Calculated properties

## CoIn2 [No. 70], P = 7.5 GPa
r²SCAN results
a-axis lattice constant: 5.078 angstrom
b lattice parameter: 9.227 angstrom
c-axis length: 17.31 angstrom
theoretical density: 9.452 g/cm³
⟨dNN⟩: 2.608 angstrom
shortest distance between cobalt and a neighbouring atom: 2.597 angstrom
experimental value: CoIn2 (CuMg2 type, Fddd) at ambient pressure: density = 8.68 g/cm³; CoIn2 (Fddd): a = 5.282, b = 9.402, c = 17.846 Å (diffraction, on the paper's own axes)

## YNi4B [No. 191]
r²SCAN results
a-axis lattice constant: 4.950 angstrom
c-axis length: 6.880 angstrom
theoretical density: 7.607 g/cm³
⟨dNN⟩: 2.236 angstrom
minimum distance from B to its nearest neighbors: 2.023 angstrom
first-shell B bond distance (max.): 2.023 angstrom

## Ta6PdPt [No. 200], uniaxial [111] strain of -0.8%
r²SCAN results
a-axis lattice constant: 5.165 angstrom
theoretical density: 16.72 g/cm³
⟨dNN⟩: 2.654 angstrom
minimum distance from Pt to its nearest neighbors: 2.880 angstrom
first-shell Pt bond distance (max.): 2.893 angstrom
mean ε_trans: 0.279 %

## ordered In0.5Ga0.5Sb [No. 123], uniaxial [110] strain of +1%
r²SCAN results
a-axis lattice constant: 4.203 angstrom
theoretical density: 6.765 g/cm³
first-shell Sb bond distance (max.): 2.991 angstrom